Simulation summary

Task: estimate the DFT-r2SCAN result for AuAgPt₂ (P4mm).
Answer: average volume per atom 16.2 Å³/atom

Q: What does DFT-r2SCAN give for Ru₂Li₃O₆ (C2/m)?
A: The average volume per atom is 9.6 Å³/atom.

Q: What does DFT-r2SCAN give for InZnBiF₆ (P312)?
A: The average volume per atom is 18.4 Å³/atom.

Q: What does DFT-r2SCAN give for Pt₂Fr₃O₄ (Cmcm)?
A: The average volume per atom is 23.2 Å³/atom.

Q: What does DFT-r2SCAN give for Fr2KAgF6 (Fm-3m)?
A: The average volume per atom is 20.1 Å³/atom.

Task: estimate the r²SCAN+rVV10 result for Bi₂Pd₄Ba₃As₂ (P3̄m1).
Answer: average volume per atom 27.2 Å³/atom

When Na4CuMo3O12 (P-1) is measured, the volume is 14.29 Å³/atom (diffraction).
Q: What does DFT-r2SCAN give for Na4CuMo3O12 (P-1)?
A: The average volume per atom is 14.1 Å³/atom.

Q: What does DFT-r2SCAN give for RuCr₂N (R3m)?
A: The average volume per atom is 10.9 Å³/atom.